According to GGA-PBE, Fe2CoPt5Ni2 [P4mm] has a cell volume per atom of 13.7 Å³ per atom. According to Tersoff (force field), orthorhombic SiO2 [Pna21] has a cell volume per atom of 15.8 Å³ per atom. Measurements on SiO2 (P3121) find a volume of 12.56 Å³/atom (diffraction). According to GFN1-xTB (tight binding), Si3Ge5 [Cm] (+1.5% biaxial strain in the (001) plane) has an E_strain of 4.068 meV/atom and a ⟨σ∥⟩ (tension positive) of 1.820 GPa. According to LAK, Y2FeAlO6 [Fm-3m] (at 20 GPa) has a net magnetic moment μ of 0.10 μB per atom. At the r²SCAN level, Ti2CdSi [Imma] shows a D(E) averaged from about 0.4 eV below to about 0.4 eV above EF of 0.765 states/eV per atom and a ΔE relative to the Pmmm configuration of 3.206 meV/atom. According to GGA-PBEsol, beta-Si3N4 [P63/m] (at 8 GPa) has a volumetric strain of -3.064 %. At the PET-OMat-S+D3(BJ) (machine-learned potential) level, demicheleite-(Cl) (BiSCl) (+3% biaxial strain in the (001) plane) shows an E_strain of 4.434 meV/atom and a ⟨σ∥⟩ (tension positive) of 0.923 GPa. At the SevenNet-l3i5 (machine-learned potential) level, IrCo3Si4 [R3] shows a polycrystalline shear modulus in the Voigt-Reuss-Hill approximation of 67.09 GPa, a Hill-averaged Young's modulus of 182.8 GPa, an elastic tensor component C11 of 318.7 GPa, an elastic tensor component C12 of 171.0 GPa, an elastic tensor component C13 of 171.0 GPa and an elastic tensor component C33 of 326.4 GPa. According to SevenNet-l3i5 (machine-learned potential), trigonal Cs4RhPtF12 [P-3m1] has a polycrystalline shear modulus in the Voigt-Reuss-Hill approximation of 6.62 GPa, a Hill-averaged Young's modulus of 17.62 GPa, an elastic tensor component C11 of 34.77 GPa, an elastic tensor component C12 of 15.59 GPa, an elastic tensor component C13 of 10.65 GPa and an elastic tensor component C33 of 20.15 GPa. At the WC level, tetragonal BaCa2PbO [P4/mmm] shows a minimum optical phonon frequency ω_min at the Γ point (imaginary modes negative) of 49.64 cm⁻¹. According to GGA-PBEsol, cubic TiOs [Pm-3m] (on the lattice of HfOs) has a calculated electronic band gap of 0.00 eV. Measurements on unstrained TiOs (B2, Pm-3m) find a band gap of 0 eV (a metal, no gap). According to r²SCAN, hexagonal Pt2Si [P-62m] (+2.4% uniaxial strain along [0001]) has a D(E) averaged from about 0.2 eV below to about 0.2 eV above EF of 0.203 states/eV per atom, an E_strain of 3.279 meV/atom and a σ (uniaxial, tension positive) of 2.903 GPa. At the GGA-PBEsol level, Pt3Cu2Hg3 [P4mm] (+0.5% biaxial strain in the (001) plane) shows an out-of-plane strain normal to (001) of -0.768 %. According to HSE, Cd2SeTe [P3m1] (-3% uniaxial strain along [1-100], other dimensions held) has a calculated electronic band gap of 0.74 eV. According to DFT-LDA, trigonal AuCuSn2 [P3m1] (-1% uniaxial strain along [0001]) has a cell volume per atom of 19.8 Å³ per atom. At the HSE06@PBE level, GaAl3O6 [R-3] (R-3 order with 12% unlike pairs) shows a calculated electronic band gap of 6.34 eV. In the lab, GaAl3O6 (alloy, R-3c) shows a band gap of 7.88 eV (film, XPS energy-loss onset).